Na₂O₂ [P6₃/mmc, hexagonal] by r²SCAN (remark: without LO-TO splitting) => highest-frequency Γ mode without LO–TO splitting 782 1/cm; vs measured: Na2O2 (P-62m): highest zone-centre phonon 793 cm⁻¹ (powder, Raman spectroscopy)
Sr3Mg3CuHg2 [P-62m] by GGA-PBEsol => fully quasi-harmonic average linear thermal expansivity at room temperature using the PBEsol functional 25.7 10⁻⁶/K, fraction of the positive contribution to thermal expansion canceled by modes with negative Grüneisen parameters at room temperature (PBEsol) 0.0 %, PBEsol adiabatic pressure derivative of temperature (∂T/∂p)_S at room temperature 13.3 K/GPa
Mg4CuTl5 [P4/m] by r²SCAN => cell volume per atom 24 Å³ per atom
BaCsP [F-43m, cubic] by r²SCAN+rVV10 => net spin moment 0.0 μB/atom
Al₂Tc₂Si [P-3m1, trigonal] by r²SCAN => cell volume per atom 16 Å³ per atom
InKBr₂ [R-3m, rhombohedral] by r²SCAN+rVV10 with independent particles and HSE06's gap => ε∞ (IPA) 3.80, Abbe coefficient 14.9, polarization-dependent absorption edge shift 0.54 eV, maximum theoretical power conversion efficiency (PCE) of a solar absorber layer 500 nm thick 1.0 %, absorption coefficient at 589 nm 0.00 per μm
InGaO3 [Ibca] by r²SCAN => cell volume per atom 11 Å³ per atom; vs measured: InGaO3 (P63/mmc): volume 11.42 Å³/atom (diffraction)
Nb₃HfNa₅O₁₂ [P3, trigonal] by HSE => calculated minimum direct energy gap 3.83 eV
SnAuMg [Pnma, orthorhombic] by GGA-PBE => calculated density 8.48 g cm⁻³, energy above the convex hull of competing phases 121 meV/atom, cohesive energy 2.90 eV per atom, total DOS at the Fermi energy 0.33 per eV per atom
Ac3GaBr3 [Pm-3m] by r²SCAN => unscreened plasma frequency ωp from the r²SCAN functional 2.56 eV, electrical resistivity of a square nanowire 8 nm wide at room temperature (r2SCAN) 101.1 uOhm cm, phonon-limited resistivity at 77 K from the Ziman formula (r2SCAN) 8.79 uOhm cm, r2SCAN relative temperature coefficient of the electron-phonon resistivity, d(ln ρ)/dT, at room temperature 0.34 % per K, r2SCAN Drude scattering time τ at room temperature 17.5 fs, resistivity anisotropy ρ_max/ρ_min (r2SCAN) 1
β-CuI [P-3m1, trigonal] by r²SCAN+D4 => formation energy -0.2 eV per atom; vs measured: CuI (cubic, F-43m): formation enthalpy -68 kJ/mol (298 K)
Sn₃O₄ [P2₁/c, monoclinic] by r²SCAN+rVV10 => calculated density 6.17 g cm⁻³, energy above the convex hull of competing phases 25 meV/atom, cohesive energy 4.76 eV per atom